At the r²SCAN+U level, CoWO4·H2O (C2/m) shows a largest atomic moment of 2.57 μB, a magnetisation of 0.00 T and a lead of parallel spins over the best other order of -11 meV per magnetic atom.

According to r2SCAN, Be5 Nb1 (P6/mmm) (NSP calculation) has a volume of 9.5 Å³ per atom.

According to r2SCAN, Au8 Y1 (P-31m) has a shear modulus of 13 GPa and a Young's modulus of 36 GPa.

According to the Wannier-Mott model (on r²SCAN's masses and permittivity), CaGe2O5 (P-1) (remark: by the Wannier-Mott model) has a calculated binding energy of the exciton that the optical gap counts of 0.34 eV.

At the r²SCAN+U level, Co1 O3 Pt1 (R-3) shows a largest atomic moment of 2.55 μB, a magnetisation of 0.00 T and a lead of parallel spins over the best other order of -5 meV per magnetic atom.

According to r²SCAN+U, V3O7 (Cc) has a volume of 10.1 Å³ per atom.

According to PBE, Ruddlesden-Popper Rb2MgF4 has a formation energy of -3.08 eV per atom.

At the r2SCAN level, Be1 Cu2 Mg2 Si1 (Cmcm) shows a density of 4.39 g/cm³, an energy above competing phases of 36 meV/atom, a cohesive energy of 3.45 eV/atom and a states at Fermi level of 0.14 per eV per atom.

At the the learned potential PET-OMATPES, at its own relaxed structure and not DFT's level, Be1 Ni3 Si2 Ti3 (P-62m) shows a volume in a learned potential, at its own relaxed structure of 12.50 Å³ per atom, a formation energy in a learned potential, at its own relaxed structures of -0.671 eV per atom and an energy above rivals in a learned potential, at its own relaxed structures of 40 meV per atom.

At the PBE level, Bi1 Gd1 In1 (P4/nmm) shows a largest atomic moment of 6.93 μB, a magnetisation of 0.00 T, a size of the spin polarisation at Fermi level of 0.0 % and a lead of parallel spins over the best other order of -3 meV per magnetic atom.

According to r²SCAN+rVV10, Li3 Mn1 P1 S1 (P4/nmm) has a largest atomic moment of 3.78 μB, a magnetisation of 0.00 T and a lead of parallel spins over the best other order of -580 meV per magnetic atom.

According to r2SCAN, Au1 Cs1 S2 (P4/mbm) has a magnetic moment of 0.00 μB per atom.

At the PBE level, LuPO4 (Cmcm) shows a formation energy of -2.89 eV per atom. As measured, LuPO4 (I41/amd) has a formation enthalpy of -1956 kJ/mol (powder, 298.15 K, oxide-melt solution calorimetry).

According to r²SCAN+rVV10, Th3N4 (thorium(IV) nitride) (R-3m) has a density of 10.60 g/cm³, an energy above competing phases of -227 meV/atom and a cohesive energy of 7.36 eV/atom. As measured, Th3N4 (R-3m) has a density of 10.5 g/cm³ (rhombohedral, theoretical density).

At the r²SCAN+rVV10 level, Cs2AgAuCl6 (P-1) shows a volume of 28.2 Å³ per atom. In experiments on Cs2AgAuCl6 (Fm-3m), the volume is 28.53 Å³/atom (diffraction).

At the PBEsol+DMFT at 1200 K, paramagnetic level, MgAlCrO4 (Imma) (double counting: following, kelvin: 1200) shows a paramagnet's gap by DMFT of 3.3 eV, a paramagnet's largest lasting local moment along one axis by DMFT of 2.9 μB and a largest instantaneous local moment along one axis by DMFT of 3.08 μB.